Task: estimate the GFN1-xTB (tight binding) result for R8 germanium.
Answer: mean atomic volume 22.4 Å3/atom
In experiments on Ge (Fd-3m), the volume is 22.63 Å³/atom (298 K, diffraction).

Task: estimate the PET-OMat-S (machine-learned potential) result for Mg₃ZnO₄ [No. 123] (-3.6% uniaxial strain along [001]).
Answer: mean atomic volume 9.7 Å3/atom

Task: estimate the PET-OMat-S (machine-learned potential) result for TaSiCSn [No. 25].
Answer: mean atomic volume 17.1 Å3/atom

Q: What does SevenNet-l3i5 (machine-learned potential) give for Ca₃Mg₂ [No. 127] (remark: doubtful: it relaxed to a cell whose proportions differ from the given one's by over 8%)?
A: The mean atomic volume is 34.6 Å3/atom.

Task: estimate the PET-OMat-S (machine-learned potential) result for TaNbC₂ [No. 187] (-1.2% biaxial strain in the (11-20) plane).
Answer: mean atomic volume 11.5 Å3/atom

Task: estimate the rigid-ion Morse (force field) result for scandium orthoaluminate [No. 12] (+1.5% biaxial strain in the (001) plane).
Answer: mean atomic volume 10.6 Å3/atom
In the lab, unstrained ScAlO3 (Pnma) shows a volume of 9.30 Å³/atom (293 K, diffraction).

Q: What does r2SCAN give for BST 50/50 [No. 8] (+1.5% biaxial strain in the (001) plane)?
A: The mean atomic volume is 12.7 Å3/atom.

Task: estimate the r2SCAN result for NiCrO4 [Cmcm] (+1% uniaxial strain along [100]).
Answer: mean atomic volume 11.4 Å3/atom
Measurements on unstrained NiCrO4 (Cmcm) find a volume of 11.57 Å³/atom (diffraction).

Task: estimate the PET-OMAD-S (machine-learned potential) result for WRe₃B₈ [No. 44].
Answer: mean atomic volume 9.1 Å3/atom

Task: estimate the SevenNet-0+D3(BJ) (machine-learned potential) result for ScIn₃O₆ [No. 164] (+1.6% uniaxial strain along [11-20]).
Answer: mean atomic volume 13.5 Å3/atom

Task: estimate the PET-OMat-S (machine-learned potential) result for Cu₆Zn [No. 166] (+1.5% biaxial strain in the (0001) plane).
Answer: mean atomic volume 12.3 Å3/atom

Task: estimate the r2SCAN result for InAl₃N₄ [No. 8].
Answer: mean atomic volume 11.6 Å3/atom

Task: estimate the PBEsol result for Ta₂WCrN₂ [No. 99].
Answer: mean atomic volume 11.5 Å3/atom

Task: estimate the PET-OMAD-S (machine-learned potential) result for α-elemental tin.
Answer: mean atomic volume 34.8 Å3/atom
Experiment gives it a volume of 34.19 Å³/atom (diffraction).

Task: estimate the SevenNet-0 (machine-learned potential) result for Ta₂CN [No. 187] (-1.2% uniaxial strain along [0001]).
Answer: mean atomic volume 11.3 Å3/atom

Task: estimate the PBE+D3(BJ) result for MoNbS₂Se₂ [No. 187].
Answer: mean atomic volume 19.1 Å3/atom

Q: What does PBE give for FeSi-type ruthenium monosilicide (at 4.5 GPa)?
A: The mean atomic volume is 13.0 Å3/atom.

Task: estimate the r2SCAN result for TiPtSiGe [Pmn21] (+2% uniaxial strain along [100]).
Answer: mean atomic volume 16.0 Å3/atom

Task: estimate the PBE result for PbAl₂ZrSe₆ [No. 121].
Answer: mean atomic volume 23.1 Å3/atom

Task: estimate the MEAM (force field) result for CoFe3 [P4/mmm].
Answer: mean atomic volume 11.7 Å3/atom

Task: estimate the PBEsol result for MgV2O6 [C2/m] (at 2 GPa).
Answer: mean atomic volume 10.7 Å3/atom
In the lab, MgV2O6 (C2/m) at ambient pressure shows a volume of 11.28 Å³/atom (diffraction).

Q: What does PET-OMat-S+D3(BJ) (machine-learned potential) give for SnSSe [No. 8] (-0.8% biaxial strain in the (001) plane)?
A: The mean atomic volume is 24.0 Å3/atom.

Task: estimate the r2SCAN result for K2TaNbSe6 [Fm-3m] (at 4 GPa).
Answer: mean atomic volume 25.1 Å3/atom

Task: estimate the SevenNet-l3i5 (machine-learned potential) result for Li₃Ni₃AgO₈ [No. 166] (+2% biaxial strain in the (0001) plane).
Answer: mean atomic volume 10.2 Å3/atom

Task: estimate the SevenNet-l3i5 (machine-learned potential) result for orthorhombic lanthanum manganese oxide.
Answer: mean atomic volume 12.8 Å3/atom
When it is measured, the volume is 12.24 Å³/atom (298 K, diffraction).

Q: What does Stillinger-Weber (force field) give for HgZnS₂ [No. 8] (-1.5% biaxial strain in the (010) plane)?
A: The mean atomic volume is 22.0 Å3/atom.

Task: estimate the MACE-MPA-0 (machine-learned potential) result for ZrTi3O8 [C222] (+1% uniaxial strain along [001]).
Answer: mean atomic volume 12.6 Å3/atom

Q: What does PBE give for Ta2O5 [Pbam]?
A: The mean atomic volume is 17.9 Å3/atom.
As measured, Ta2O5 (Pmmm) has a volume of 12.73 Å³/atom (diffraction).

Q: What does LDA give for Ni₃Sn₂Bi₂ [No. 12] (+1.5% biaxial strain in the (001) plane)?
A: The mean atomic volume is 18.7 Å3/atom.

Q: What does r2SCAN give for HfGeSi2O8 [P3m1]?
A: The mean atomic volume is 20.7 Å3/atom.

Q: What does PBE give for B20 cobalt monosilicide [No. 198] (+2% uniaxial strain along [001])?
A: The mean atomic volume is 11.0 Å3/atom.

Task: estimate the PBEsol result for Ru₃Al₂ [No. 187].
Answer: mean atomic volume 15.2 Å3/atom